First-principles data

Crystal; Space group; System; Theory; Remark; Result; measured
Ti3Co2Ga; P4/mmm; -; AM05; -; average DOS within approximately ±0.2 eV of the Fermi level 1.020 states/eV per atom; -
PH4Br; P4/nmm; +3% shear strain between [100] and [001]; rVV10; -; calculated smallest valence-to-conduction band gap at the same k-point 4.070 eV; -
Li2Ca2SbBi; P-6m2, no. 187; -; r2SCAN meta-GGA; -; electron band mass 0.41 mₑ; -
Ti3VC2As2; P3m1; on the lattice of Ti3VC2Sb2; HSE12; -; average DOS within approximately ±0.2 eV of the Fermi level 0.346 states/eV per atom; -
TaS2; R-3m, no. 166; +6.75% shear strain between [11-20] and [1-100]; vdW-DF2; without LO-TO splitting; highest Γ-point phonon frequency 345 cm^-1; unstrained TaS2 (2H, P63/mmc): highest zone-centre phonon = 400 cm⁻¹ (Raman spectroscopy)
Co3NiSi4; R3; -; GGA-PBEsol; -; "basal-plane ρ_e-ph at 300 K 23.13 μΩ cm; e-ph resistivity at 300 K (I ∥ c) 37.96 μΩ cm; electron-phonon coupling parameter 0.251; electron mean free path at 300 K 6.711 nm"; -
L12 Pd3V; -; -; MS1; -; net spin moment 0.3 μ_B/atom; -
CuPdPtHf; I-4m2, no. 119; +0.8% biaxial strain in the (001) plane; rMS-RPBEl; -; "average DOS within approximately ±0.2 eV of the Fermi level 0.356 states/eV per atom; ⟨v_F⟩ 5.671 10⁵ m/s; E(ε) − E(0) 1.371 meV/atom; direction-averaged in-plane stress σ_ip (positive for tension) 2.105 GPa"; -
BiLiF6; P312, no. 149; -; PET-MAD-S 1.6 (machine-learned potential); without LO-TO splitting; highest Γ-point phonon frequency 545 cm^-1; -
Zn3Ag2Sc; P6/mmm, no. 191; -; PET-MAD-S 1.6 (machine-learned potential); without LO-TO splitting; highest Γ-point phonon frequency 263 cm^-1; -
BaAgSn; C2; -; MACE-MPA-0 (machine-learned potential); -; mean atomic volume 31 Å³ per atom; -
Ru3Al2Sn; P-3m1; -; MACE-MPA-0 (machine-learned potential); -; mean atomic volume 15 Å³ per atom; -
HgAg2SiS3Te; Cm, no. 8; -; optB86b-vdW; -; mean atomic volume 24 Å³ per atom; -
VTi2Si3; Amm2, no. 38; +1.6% biaxial strain in the (100) plane, other dimensions held; PET-OMat-S (machine-learned potential); without LO-TO splitting; highest Γ-point phonon frequency 374 cm^-1; -
Ga3In4P3As4; R3m, no. 160; +3% uniaxial strain along [0001], other dimensions held; r2SCAN meta-GGA; -; wavenumber of the lowest-lying optical phonon at the Brillouin zone centre (negative if imaginary) 30.91 cm^-1; -
Ag2MgHgF6; R-3; -; SCAN+rVV10; -; calculated smallest valence-to-conduction band gap at the same k-point 1.278 eV; -
ordered Mg0.5Hg0.5S; Cm, no. 8; -; HSE06 hybrid DFT; -; calculated energy gap 2.4 eV; -
CsCl-type CsBr; -; -; QSGW; -; calculated smallest valence-to-conduction band gap at the same k-point 7.543 eV; band gap = 7.3 eV (CsCl type, mostly low-temperature values)
ordered NaSbS0.5TeSe0.5; P1, no. 1; -; optB86b-vdW; -; electron band mass 0.18 mₑ; -
Cu3O; P-31m; at 12 GPa; AM05; -; average DOS within approximately ±0.2 eV of the Fermi level 0.223 states/eV per atom; -
CuK2RbCsAs2; R3m, no. 160; -; r2SCAN meta-GGA; -; "ρ 3.086 g cm⁻³; mean nearest-neighbour (NN) spacing 2.988 Å; unit cell dimension a 5.751 Å; c lattice constant 28.74 Å; mean distance between the copper site and the 2 closest atoms 2.242 Å"; -
Ni2AuW; I-4m2, no. 119; -; r2SCAN meta-GGA; without LO-TO splitting; highest Γ-point phonon frequency 249 cm^-1; -
TiMoCu; P4/nmm; -1.5% biaxial strain in the (100) plane; GGA-PBEsol; -; intrinsic resistivity at 300 K 12 μΩ cm; -
PtPdSe4; P21/c; -; r2SCAN+rVV10; -; "unit cell dimension a 5.734 Å; lattice parameter b 5.875 Å; c lattice constant 8.000 Å; ρ 7.609 g cm⁻³; mean nearest-neighbour (NN) spacing 2.414 Å; angle between the a and c axes of the conventional cell 90.77 deg"; -